{"compound": "cubic Li3GaN2", "space_group": "Ia-3", "method": "r²SCAN", "hole mass (harmonic mean over directions) [m_e]": 0.716}
{"compound": "cubic CuAlC4N4", "space_group": "P-43m", "method": "LDA", "remark": "doubtful", "hole mass (harmonic mean over directions) [m_e]": 5.573}
{"compound": "rhombohedral PbZrO3", "space_group": "R-3", "system": "uniaxial [0001] strain of +1.5%, laterally clamped", "method": "r²SCAN", "hole mass (harmonic mean over directions) [m_e]": 0.807, "energy relative to the unstrained cell [meV/atom]": -0.051, "uniaxial stress, positive in tension [GPa]": 0.217}
{"compound": "triclinic CH3N3O2Se", "space_group": "P-1", "system": "+1.6% biaxial strain in (010), no Poisson relaxation", "method": "HISS", "remark": "doubtful", "hole mass (harmonic mean over directions) [m_e]": 3.965}
{"compound": "monoclinic C6H8As2", "space_group": "P2_1/c", "system": "under 8 GPa pressure", "method": "HLE17", "hole mass (harmonic mean over directions) [m_e]": 0.372}
{"compound": "Li2CaPbCl6", "space_group": "R3", "system": "+3% uniaxial strain along [0001]", "method": "GGA-PBEsol", "remark": "doubtful", "hole mass (harmonic mean over directions) [m_e]": 2.365}
{"compound": "Li2NaTaSe2S2", "space_group": "Fmm2", "method": "r²SCAN", "hole mass (harmonic mean over directions) [m_e]": 1.212}
{"compound": "Mg3Al2SiO8", "space_group": "Cm", "system": "+1% biaxial strain in the (010) plane", "method": "r²SCAN", "hole mass (harmonic mean over directions) [m_e]": 3.456, "energy relative to the unstrained cell [meV/atom]": 1.585, "mean in-plane stress, positive in tension [GPa]": 2.876}
{"compound": "rhombohedral Pb4CdS3Se2", "space_group": "R3m", "method": "LDA", "hole mass (harmonic mean over directions) [m_e]": 0.227}
{"compound": "triclinic C12H4F4Br2O2", "space_group": "P-1", "method": "r²SCAN+D3(BJ)", "hole mass (harmonic mean over directions) [m_e]": 2.401, "shear modulus (Hill average) [GPa]": 4.04, "Young's modulus (Hill average) [GPa]": 10.75, "Poisson's ratio (Hill average)": 0.330}
{"compound": "monoclinic ordered In0.8Al0.1Ga0.1P0.6As0.4", "space_group": "C2", "method": "r²SCAN", "hole mass (harmonic mean over directions) [m_e]": 0.152}
{"compound": "rhombohedral LaScO3", "space_group": "R-3c", "system": "using the LaAlO3 cell parameters", "method": "GGA-PBEsol", "hole mass (harmonic mean over directions) [m_e]": 0.762}
{"compound": "monoclinic ordered AuScTe0.25Se1.75", "space_group": "Pm", "method": "GGA-PBEsol", "hole mass (harmonic mean over directions) [m_e]": 0.442}
{"compound": "rhombohedral AgCN", "space_group": "R3m", "system": "+0.5% (11-20) biaxial strain", "method": "mTASK", "hole mass (harmonic mean over directions) [m_e]": 1.877}
{"compound": "triclinic Ag3AuCd2O8", "space_group": "P-1", "system": "-3.6% biaxial strain in (010), no Poisson relaxation", "method": "r²SCAN", "remark": "doubtful", "hole mass (harmonic mean over directions) [m_e]": 2.631}
{"compound": "ordered PbSe0.5Te0.5", "system": "2D sheet, using the Sn2SeTe cell parameters", "method": "r²SCAN", "hole mass (harmonic mean over directions) [m_e]": 0.224}
{"compound": "calcite-type FeBO3", "space_group": "R-3c", "system": "ε_[0001] = +2%, uniaxial", "method": "r²SCAN", "hole mass (harmonic mean over directions) [m_e]": 1.032, "largest spin moment on one atom [μB]": 4.112, "energy relative to the unstrained cell [meV/atom]": 2.024, "uniaxial stress, positive in tension [GPa]": 3.980, "measured": "unstrained FeBO3 (R-3c): ordered moment = 4.7 μB (for Fe, at 77 K)"}
{"compound": "Sr2BiNbO6", "space_group": "C2/m", "method": "r²SCAN", "hole mass (harmonic mean over directions) [m_e]": 0.460}
{"compound": "Sb6WO12", "space_group": "R-3", "method": "r²SCAN", "remark": "doubtful", "hole mass (harmonic mean over directions) [m_e]": 1.275}
{"compound": "tetragonal Cs3SO4F", "space_group": "I4/mcm", "method": "r²SCAN", "remark": "doubtful", "hole mass (harmonic mean over directions) [m_e]": 5.097}
{"compound": "rhombohedral SnS2", "space_group": "R-3m", "method": "TASK", "remark": "doubtful", "hole mass (harmonic mean over directions) [m_e]": 0.733}
{"compound": "tetragonal ordered Cd0.5Zn0.5Te", "space_group": "P-4m2", "system": "uniaxial [110] strain of +3%, laterally clamped", "method": "GGA-PBEsol", "hole mass (harmonic mean over directions) [m_e]": 0.144, "median energy of the optical transitions [eV]": 3.950, "energy relative to the unstrained cell [meV/atom]": 4.646, "uniaxial stress, positive in tension [GPa]": 1.747}
{"compound": "monoclinic SnPt3S8", "space_group": "C2/m", "system": "-2.4% (100) biaxial strain", "method": "LDA", "remark": "doubtful", "hole mass (harmonic mean over directions) [m_e]": 0.652}
{"compound": "Ga4TeSe3", "space_group": "P63mc", "method": "LDA", "hole mass (harmonic mean over directions) [m_e]": 0.121}
{"compound": "monoclinic ordered MgCu2Si0.5Ge0.5S3Se", "space_group": "Cm", "system": "under 20 GPa pressure", "method": "r²SCAN", "hole mass (harmonic mean over directions) [m_e]": 0.580}
{"compound": "triclinic C10H18Br2N4S2Sn", "space_group": "P-1", "system": "ε_[010] = -1.2%, uniaxial", "method": "r²SCAN+rVV10", "remark": "doubtful: the cell's symmetry or starting geometry may have kept it from a lower structure", "hole mass (harmonic mean over directions) [m_e]": 3.398}
{"compound": "monoclinic Ga4As3F3", "space_group": "Cm", "method": "WC", "remark": "doubtful: the cells may differ in a second way, such as a distortion that only some of them made, so their differences needn't come from the stated change", "hole mass (harmonic mean over directions) [m_e]": 0.126}
{"compound": "triclinic C18H10O4", "space_group": "P-1", "method": "LDA", "remark": "doubtful", "hole mass (harmonic mean over directions) [m_e]": 0.925}
{"compound": "orthorhombic ordered AlP0.5As0.5", "space_group": "Pmn2_1", "method": "vdW-DF-cx", "hole mass (harmonic mean over directions) [m_e]": 0.389}
{"compound": "Sc2Hg3Sb4", "space_group": "P-43m", "system": "+3.6% uniaxial strain along [110], other dimensions held", "method": "vdW-DF2", "remark": "doubtful: the gap is so narrow that the bands may be inverted", "hole mass (harmonic mean over directions) [m_e]": 0.142}
{"compound": "C18H4F4N4S4", "space_group": "P-1", "system": "at 3 GPa", "method": "LDA", "hole mass (harmonic mean over directions) [m_e]": 1.430}
{"compound": "monoclinic ordered ZnSe0.2Te0.8", "space_group": "Cm", "system": "ε_[001] = +1%, uniaxial", "method": "GGA-PBEsol", "hole mass (harmonic mean over directions) [m_e]": 0.189, "energy relative to the unstrained cell [meV/atom]": 0.625, "uniaxial stress, positive in tension [GPa]": 0.824}